When In3SnO6 (No. 206) (pH: 7.4) is calculated with a Pourbaix diagram (r2SCAN+rVV10, with tabulated energies of ions and oxides), the driving force to decompose in water at pH 7.4 and 0.7 V is 0.19 eV per atom, the share of its atoms other than O and H that dissolve or leave as gas at pH 7.4 and 0.7 V is 0.00 % and the volume of the solids with oxygen that it turns into at pH 7.4 and 0.7 V, over its own is 1.7.